- GaAl2B2N5 (Imm2), (010) surface, 7.1 Å film: PBEsol surface energy 2.92 J/m2
- IrLaGe (P213), (001)-oriented surface, 6.5 Å thin film: vdW-DF2 work function 3.34 eV
- KMnF3 (I4/mcm), Cr substituting for Mn, 1 in 8: HSEsol calculated gap between filled and empty levels 3.280 eV, net spin moment of the cell 1 μB, largest spin moment on one atom 4.416 μB
- scheelite-type MoCaO4 (I41/a): LDA volume 12.3 Å³/atom [experiment: volume 12.99 Å³/atom (298 K, diffraction)]
- NbNO (C2/m): MACE-MPA-0 (machine-learned potential) volume 14.2 Å³/atom [experiment: NbNO (P21/c): volume 10.65 Å³/atom (diffraction)]
- TaZrHfSe6 (R3): HSE06+D3(BJ) (remark: doubtful: it includes the strain energy of another functional's geometry) energy of mixing from Zr2TaSe6 and Hf2TaSe6 in the R-3 structure -0.242 meV/atom
- Ga2InNAs2 (Imm2), Si dopant on a Ga site (Si(Ga)) (next to 4 As), 10% Si doping: r2SCAN density of states within about 0.4 eV of the Fermi level 0.119 states/eV per atom
- Ir4LaGe6 (I-42m): optB88-vdW density of states within about 0.4 eV of the Fermi level 0.333 states/eV per atom
- Hf4Se7Te (P3m1): r²SCAN+D3(BJ) lattice constant a 3.767 Å, lattice constant c 25.14 Å
- Au2In3Sb2P3 (Cm): PBEsol+D3(BJ) density of states within about 0.4 eV of the Fermi level 0.478 states/eV per atom
- MnSbSe2Br (Pnma), (001)-oriented surface, 12.7 Å thin film: PBEsol (remark: not the ground state) magnetic moment 1.00 μB/atom
- Sr2ScRuO6 (C2/m), neutral O interstitial, 30-atom cell, from the pure elements: r2SCAN (remark: not the ground state) formation energy 1.53 eV
- Rh3Mn2Mg (P4/mmm), Cd dopant on a Mg site (Cd(Mg)), 1-in-4 replacement: PBEsol density of states within about 0.4 eV of the Fermi level 0.796 states/eV per atom, spin polarisation near the Fermi level 65.72 %, largest spin moment on one atom 3.260 μB
- AgAlO2 (Pna21), Sb substituting for Al, 1 in 8: LDA calculated widest gap near the Fermi level 1.276 eV, calculated gap between filled and empty levels 1.276 eV [experiment: AgAlO2 (Pna21): optical gap 2.95 eV (at an unstated temperature, on a powder)]
- AlCu2Co (R3m), (11-20)-oriented surface, 7.8 Å thin film: vdW-DF2 density of states within about 0.2 eV of the Fermi level 0.719 states/eV per atom, spin polarisation near the Fermi level -35.02 %, largest spin moment on one atom 1.286 μB
- Al2Fe3Ge (P63/mmc), (10-10)-oriented surface, 12.6 Å thin film: HSE06 (remark: doubtful: it includes the strain energy of another functional's geometry) surface energy 1.52 J/m2